Q: What does r²SCAN give for Ga1 In3 Pd8 Sc2 Zn2 [Immm]?
A: The V/N is 16.3 A^3/atom.

Q: What does HSE give for the neutral V_{Cd} defect (site 1 of 2) in Cd2 Mg1 Te3 [P2_1] (cell size N_atoms = 24)?
A: The computed largest eigenvalue gap in the neighborhood of the Fermi level is 1.581 eV, the computed ε(lowest unoccupied) − ε(highest occupied) is 0.000 eV and the largest local magnetic moment (spin contribution) is 0.368 μ_B.

Task: estimate the r²SCAN result for a (001)-oriented CaGeO3 perovskite surface [Pnma] (10.5 Å thick film).
Answer: computed bandgap energy 2.14 eV

Q: What does LAK give for Cr1 Ir1 Ti2 [Fm-3m] (remark: doubtful)?
A: The V/N is 15.0 A^3/atom.

Task: estimate the evGW@r2SCAN result for the Pb_{Sn} defect (site 1 of 3) in Ge1 Si6 Sn3 [Cm] (substitution level 1/9).
Answer: computed largest eigenvalue gap in the neighborhood of the Fermi level 0.488 eV and computed ε(lowest unoccupied) − ε(highest occupied) 0.488 eV

Task: estimate the HSE result for a neutral Se vacancy (next to 3 Cd and 1 Mg) in MgCd4S3Se2 [P1] (30-atom cell).
Answer: computed largest eigenvalue gap in the neighborhood of the Fermi level 2.410 eV and computed ε(lowest unoccupied) − ε(highest occupied) 2.410 eV

Task: estimate the PBEsol+DMFT result for TaMoN [P4/nmm].
Answer: largest long-lived d-shell local moment in the paramagnetic state 0.000 μ_B and max. instantaneous d moment 1.709 μ_B

Q: What does HISS give for a (010)-oriented Mg3 S2 Se1 surface [Immm] (13.2 Å thick film)?
A: The computed bandgap energy is 3.49 eV.

Task: estimate the HSE result for a (001)-oriented Cu4 P2 Y1 surface [P4_2/mnm] (3.7 Å thick film) (remark: doubtful: it includes the strain energy of another functional's geometry).
Answer: surface energy γ 1.25 J m-2

Q: What does PET-MAD-S 1.6 (machine-learned potential) give for Nb1 Ta4 Ti2 [P-1]?
A: The compression modulus is 128 GPa.

Task: estimate the MS0 result for an atomically thin sheet of At1 N1 Th1 [P4/nmm] (3 monolayers).
Answer: hole eff. mass (directional harmonic avg.) 0.356 mₑ

Task: estimate the BEEF-vdW result for a (11-20)-oriented Ba1 Ge2 Ni1 surface [R-3m] (14.2 Å thick film) (remark: doubtful: it includes the strain energy of another functional's geometry).
Answer: surface energy γ 0.67 J m-2

Task: estimate the GGA-PBEsol result for Sc substituting for V in α-V2O5 [Pmmn] (1 in 8) (remark: doubtful: it relaxed to a cell whose proportions differ from the given one's by over 8%).
Answer: total spin moment per cell 1.875 μ_B and largest local magnetic moment (spin contribution) 1.137 μ_B

Q: What does r²SCAN give for a neutral Au-on-Rh antisite (site 1 of 2) in Y4Rh3Au [P4/mmm] (32-atom cell)?
A: The D(E) averaged from about 0.4 eV below to about 0.4 eV above EF is 0.536 states/eV per atom.

Q: What does optB86b-vdW give for the neutral V_{O} defect (site 5 of 8) in Ge1 O4 Ti1 [Cm] (cell size N_atoms = 36)?
A: The computed largest eigenvalue gap in the neighborhood of the Fermi level is 1.697 eV and the computed ε(lowest unoccupied) − ε(highest occupied) is 1.697 eV.

Q: What does GGA-PBEsol give for Fe substituting for In in InNbO4 [P2/c] (1 in 4)?
A: The total spin moment per cell is 5 μ_B and the largest local magnetic moment (spin contribution) is 3.844 μ_B.

Q: What does GGA-PBEsol give for Fe1 Ni1 Si2 Zr1 [I-4m2]?
A: The compression modulus is 194 GPa.

Task: estimate the GGA-PBEsol result for a (001)-oriented film of Ag2 Pd3 Pt1 (slab thickness of about 8 Å, indexed in the ordered cell, Ag atoms nearest the surface replaced with Cd).
Answer: workfunction 4.51 eV

Q: What does MACE-MPA-0 (machine-learned potential) give for a neutral Au-on-Te antisite in Au2AgAlTe4 [I-42m] (32-atom cell, from the pure elements)?
A: The defect formation energy is 1.03 eV.

Task: estimate the LDA result for the Cu_{Ru} defect in Co1 Ni2 Ru1 [P-6m2] (25% Cu doping).
Answer: D(E) averaged from about 0.4 eV below to about 0.4 eV above EF 1.355 states/eV per atom, spin polarisation near the Fermi level -35.09 %, total spin moment per cell 11.06 μ_B and largest local magnetic moment (spin contribution) 1.693 μ_B

Q: What does LDA give for a (010)-oriented Au1 In4 Ir1 Sr2 surface [Amm2] (6.7 Å thick film)?
A: The workfunction is 3.09 eV.

Task: estimate the PET-MAD-S 1.6+D3(BJ) (machine-learned potential) result for In2 Te5 [C2/m].
Answer: heat of formation -0.32 eV atom⁻¹
In experiments on In2 Te5 (phase not stated), the formation enthalpy is -175.3 kJ/mol (298.15 K).

Q: What does HISS give for V2 W5 [C2/m]?
A: The computed bandgap energy is 0.00 eV.

Task: estimate the r²SCAN result for the Br_{Te} defect (8-fold site) in Pb1 Te3 Tl4 [I4/mcm] (substitution level 1/12).
Answer: computed largest eigenvalue gap in the neighborhood of the Fermi level 0.532 eV and computed ε(lowest unoccupied) − ε(highest occupied) 0.000 eV
Experimentally, undoped Pb1 Te3 Tl4 (tetragonal, I4/mcm) has a band gap of 0.19 eV (single crystal, ellipsometry / UV-vis diffuse reflectance).

Task: estimate the WC result for Bi2 La1 Pd1 [C2/m].
Answer: D(E) averaged from about 0.4 eV below to about 0.4 eV above EF 0.556 states/eV per atom

Task: estimate the B3LYP result for Pd substituting for Ag in Ag2O3 [Fdd2] (1 in 12).
Answer: computed largest eigenvalue gap in the neighborhood of the Fermi level 1.769 eV, computed ε(lowest unoccupied) − ε(highest occupied) 1.769 eV, total spin moment per cell 1 μ_B and largest local magnetic moment (spin contribution) 0.634 μ_B

Q: What does HSE give for the (110) surface of W5Mo [C2/m] (12.0 Å film)?
A: The workfunction is 4.06 eV.

Task: estimate the r²SCAN result for Cd2 Mg2 Te5 Zn1 [I-4m2].
Answer: computed largest eigenvalue gap in the neighborhood of the Fermi level 1.814 eV and computed ε(lowest unoccupied) − ε(highest occupied) 1.814 eV

Q: What does HSE06+D3(BJ) give for the Te_{Se} defect (site 1 of 2) in Pd3 Se4 [R-3m] (substitution level 1/16)?
A: The D(E) averaged from about 0.4 eV below to about 0.4 eV above EF is 0.300 states/eV per atom.

Q: What does HISS give for a (100)-oriented As4 Hg2 Si1 Sn1 surface [I-4] (6.0 Å thick film)?
A: The computed bandgap energy is 1.70 eV.

Q: What does BEEF-vdW give for a neutral Zn vacancy (site 1 of 3) in Sr2Zn4AlGe3 [P-4m2] (30-atom cell)?
A: The D(E) averaged from about 0.4 eV below to about 0.4 eV above EF is 0.295 states/eV per atom.

Task: estimate the HSE result for the neutral V_{S} defect (site 2 of 4) in S2 Se1 Te1 W2 [P3m1] (cell size N_atoms = 36).
Answer: computed ε(lowest unoccupied) − ε(highest occupied) 0.051 eV